PBEsol predicts that BaSrCr₂O₆ (Fm-3m) (+3% biaxial strain in the (001) plane, other dimensions held) has a DOS within ~0.2 eV of EF of 0.759 states/eV per atom, a maximum site-projected spin moment of 1.684 μB, a strain energy Es of 23.88 meV atom⁻¹ and an average in-plane normal stress (+ tensile, − compressive) of 10.72 GPa.
PBEsol gives Ta₂O₅ (Pmm2) (+2% biaxial strain in the (001) plane) a V/N of 12.7 Å3/atom. When unstrained Ta2O5 (Pmmm) is measured, the volume is 12.73 Å³/atom (diffraction).
MS2 predicts that NdAlGe (I4₁md) has a magnetic moment per atom of 1.10 μB per atom. Measurements on it find a saturation moment per atom of 0.9667 μB (LaPtSi-type tetragonal, single crystal, in a saturating field, 2 K, magnetisation).
PBE gives ScInN₂ (Cm) (-3.6% uniaxial strain along [100]) (remark: doubtful) an electron effective mass m* of 0.38 m₀.
PBEsol predicts that NaBiSe₂ (R3m) has a direction-averaged hole mass mh (harmonic mean) of 0.358 m₀.
EAM (force field) gives Fe4CoPtNi4 (Pm) (+4.5% biaxial strain in the (001) plane, other dimensions held) a strain energy Es of 45.96 meV atom⁻¹ and an average in-plane normal stress (+ tensile, − compressive) of 12.52 GPa.
PBEsol gives Ge₃Si₃N₈ (R3) (+1.5% uniaxial strain along [0001], other dimensions held) an average nearest-neighbor distance of 1.772 Å, a smallest first-neighbour distance of silicon of 1.743 Å and a longest Si bond length in the first coordination shell of 1.790 Å.
PBE gives VC₂ (P6/mmm) (on the lattice of VB2) a basal-plane ρλ of 3.703 10⁻¹⁶ Ω m² and a c-axis resistivity–mean free path product of 3.990 10⁻¹⁶ Ω m².